Simulation summary

When the Pd2AuAg2In2(110) surface (C2/m) (11.3 Å thick film) is calculated with HSE, the theoretical band-gap energy is 0.00 eV.
We ran r2SCAN+D3(BJ)-ATM on the MgLa2Al(110) surface (P4/mmm) (8.0 Å thick film) (remark: doubtful: the cells may differ in a second way, such as a distortion that only some of them made, so their differences needn't come from the stated change) and found that its workfunction is 3.25 eV.
We ran optB88-vdW on Ir substituting for Cu in T′-La2CuO4 (I4/mmm) (1 in 5) and found that its N(E) within ~0.4 eV of E_F is 0.209 states/eV per atom, its spin polarisation in the vicinity of the Fermi level is -36.70 %, its total spin moment m_s of the cell is 2.462 Bohr magnetons and its largest single-site spin moment (m_max) is 1.259 Bohr magnetons.
When Bi substituting for Zr in SrZrGeO5 (C2/c) (1 in 4) is calculated with GGA-PBEsol, the total spin moment m_s of the cell is 1 Bohr magnetons and the largest single-site spin moment (m_max) is 0.187 Bohr magnetons.
We ran HSE06+D3(BJ) on NbGeTe4 (Cmc21) and found that its theoretical band-gap energy is 0.00 eV.
When the W2Cr(001) surface (I4/mmm) (13.7 Å thick film) is calculated with r²SCAN, the average nearest-neighbor distance is 2.594 Å, the slab thickness d between the centres of the outermost atoms is 11.86 Å and the shortest nearest-neighbor distance is 2.541 Å.
We ran GGA-PBEsol on Sc2Te3 (C2/m) and found that its N(E) within ~0.4 eV of E_F is 0.142 states/eV per atom.
We ran r²SCAN on a neutral vacant As site (Va_As) (site 1 of 3) in In4Al2P3As3 (R3) (24 atoms per supercell) and found that its mean outward relaxation of the nearest neighbours around the defect is -0.343 Å and its largest displacement magnitude among host-lattice atoms is 0.456 Å.
We ran GGA-PBEsol on a neutral vacant Pd site (Va_Pd) in TaPdCu4 (F-43m) (24-atom cell, chemical potentials of the pure elements) and found that its defect formation enthalpy ΔH_f is 3.41 eV.
When the (110) surface of CrCo4 (I4/m) (3.9 Å film) is calculated with GGA-PBEsol (remark: doubtful), the workfunction is 4.41 eV.
We ran PBEsol+DMFT on LaBiFe2O6 (R32) and found that its maximum long-time d-shell magnetic moment in the paramagnetic phase is 4.652 Bohr magnetons and its max. d-shell μ_inst is 4.684 Bohr magnetons.
We ran optB88-vdW on a sheet of ZrSeTe (P21/m) (2 layers) and found that its workfunction is 5.13 eV.
We ran GW (G₀W₀@r2SCAN) on Hf substituting for Zn in wurtzite ZnTe (P63mc) (1 in 18) and found that its theoretical largest eigenvalue gap in the neighborhood of the Fermi level is 1.835 eV and its theoretical energy separation between the highest filled and lowest empty states is 0.365 eV. In experiments on ZnTe (P63mc), the band gap is 2.3 eV (nanostructure, micro-photoluminescence of single nanowires at room temperature).
We ran GGA-PBEsol on a neutral vacant Cr site (Va_Cr) in AgCr4AlS8 (F-43m) (28-atom cell, chemical potentials of the pure elements) (remark: not the ground state) and found that its defect formation enthalpy ΔH_f is 3.03 eV.
When Ti8Ru6CuAg (Fmm2) is calculated with PET-OMat-S (machine-learned potential), the ΔH_f is -0.50 eV atom⁻¹.
When a neutral vacant Mo site (Va_Mo) in Ti2MoSi2 (P4/mbm) (40 atoms per supercell) is calculated with DFT-LDA, the N(E) within ~0.4 eV of E_F is 0.546 states/eV per atom.
We ran GGA-PBEsol on the (010) surface of Ag2Al (P21/m) (8.9 Å film) and found that its N(E) within ~0.2 eV of E_F is 0.293 states/eV per atom.
When Mg substituting for Sc (Mg_Sc) (next to 6 Cl) in Sc7BCl12 (R-3) (1 out of 14) is calculated with r2SCAN+D3(BJ)-ATM, the N(E) within ~0.4 eV of E_F is 0.388 states/eV per atom.
We ran r²SCAN on the CoAu3Cu2Sn6(100) surface (C2/m) (6.5 Å thick film) and found that its N(E) within ~0.2 eV of E_F is 0.505 states/eV per atom.
We ran r2SCAN+SOC on Y substituting for Ca (Y_Ca) (14-fold site) in Ca4AuAg2In (R-3m) (1 out of 16) and found that its N(E) within ~0.4 eV of E_F is 0.534 states/eV per atom.
When a neutral As vacancy in BaCuAsS4 (I-4) (28-atom cell) is calculated with r²SCAN, the mean outward relaxation of the nearest neighbours around the defect is -0.286 Å and the largest displacement magnitude among host-lattice atoms is 2.877 Å.
When a (100)-cut slab of CuNb2O6 (ca. 11 Å thick, in the ordered crystal's own setting, outermost O sites occupied by S) is calculated with r²SCAN, the net magnetization is 0.11 μB/atom.
When the Ba6PtS5(010) surface (C2/m) (6.7 Å thick film) is calculated with r²SCAN, the theoretical band-gap energy is 1.20 eV.
When the Sr2Au3Al6(10-10) surface (P-62m) (13.7 Å thick film) is calculated with vdW-DF2 (remark: doubtful: it includes the strain energy of another functional's geometry), the E_surf is 1.10 J m-2.